Compound, Symmetry, Case, Functional, Result, experimental value
TaPd2Au, I4/mmm, -, PET-OMat-S (machine-learned potential), softest optical mode frequency at q = 0 (negative if unstable) 110.7 cm-1, -
CO2, R-3c, -, rVV10, V/N 14.0 A^3/atom, "CO2 (Pa-3): volume = 14.82 Å³/atom (150 K, diffraction)"
Ba2AlGaSn2H2, P3m1, -, GLLB-SC, electron effective mass m* 0.06 mₑ, -
Ag2GeS3, Cmc2_1, -, DFT-r2SCAN, V/N 22.3 A^3/atom, volume = 22.06 Å³/atom (diffraction)
C3H3N7O3, P-1, -, CAM-B3LYP, computed lowest direct band-gap energy E_dir 7.515 eV, -
Mg3WN4, C2/m, ε_biax = -0.5% in the (001) plane, DFT-r2SCAN, electron effective mass m* 1.24 mₑ, -
Au4In4TeSe7, Pm, -, DFT-PBEsol, V/N 28.4 A^3/atom, -
Zr6CrSb2, P-62m, under uniaxial strain of -1.5% in the [1-100] direction, PET-OMat-S (machine-learned potential), V/N 21.5 A^3/atom, -